revTPSS run on rhodochrosite (MnCO3) (space group R-3c) finished: effective isotropic shear modulus μ = 43.1 GPa, Young's modulus of a randomly oriented polycrystal = 113 GPa, Poisson's ratio of a randomly oriented polycrystal = 0.314, single-crystal elastic constant C11 = 200 GPa, single-crystal elastic constant C12 = 86.0 GPa, single-crystal elastic constant C13 = 67.6 GPa [experiment: C11 = 224 GPa (Brillouin scattering), C12 = 93 GPa (Brillouin scattering), C13 = 76 GPa (Brillouin scattering)]
PBE+D3 run on Sr(NO3)2 (space group Pa-3) finished: effective isotropic shear modulus μ = 12.1 GPa, Young's modulus of a randomly oriented polycrystal = 32.4 GPa, Poisson's ratio of a randomly oriented polycrystal = 0.337, single-crystal elastic constant C11 = 43.1 GPa, single-crystal elastic constant C12 = 28.2 GPa, single-crystal elastic constant C13 = 28.2 GPa [experiment: shear modulus = 13.8 GPa (298 K, Hill average of single-crystal elastic constants), Young's modulus = 36 GPa (298 K, Hill average of single-crystal elastic constants), Poisson's ratio = 0.347 (293 K, Hill average of single-crystal elastic constants), C11 = 42.55 GPa (cubic, single crystal, 293 K), C12 = 29.21 GPa (cubic, single crystal, 293 K)]
revPBE+D3 run on AlB2-type ZrB2 (space group P6/mmm) finished: effective isotropic shear modulus μ = 254 GPa, Young's modulus of a randomly oriented polycrystal = 572 GPa, Poisson's ratio of a randomly oriented polycrystal = 0.126, single-crystal elastic constant C11 = 606 GPa, single-crystal elastic constant C12 = 50.8 GPa, single-crystal elastic constant C13 = 130 GPa [experiment: shear modulus = 221 GPa, Young's modulus = 495 GPa (hexagonal, orientation average from single-crystal elastic constants), Poisson's ratio = 0.11 (polycrystal), C11 = 567.8 GPa (single crystal, 300 K), C12 = 56.9 GPa (single crystal, 300 K), C13 = 120.5 GPa (single crystal, 300 K)]
LAK run on powellite (CaMoO4) finished: effective isotropic shear modulus μ = 43.3 GPa, Young's modulus of a randomly oriented polycrystal = 112 GPa, Poisson's ratio of a randomly oriented polycrystal = 0.291, single-crystal elastic constant C11 = 157 GPa, single-crystal elastic constant C12 = 66.6 GPa, single-crystal elastic constant C13 = 55.3 GPa [experiment: shear modulus = 40 GPa, Young's modulus = 103 GPa, Poisson's ratio = 0.29, C11 = 144 GPa (single crystal, 293 K), C12 = 65 GPa (powellite, single crystal, 298 K), C13 = 44.8 GPa (single crystal, 293 K)]